Simulation summary

Formula  Space group  Theory  Volume [Å³ per atom]  experiment
InP  -  PET-OMat-S+D3(BJ) (machine-learned potential)  25.6  volume 25.27 Å³/atom (diffraction)
L12 TiPt$_3$  Pm$\bar{3}$m, No. 221  EAM (force field)  15.5  volume 14.80 Å³/atom (diffraction)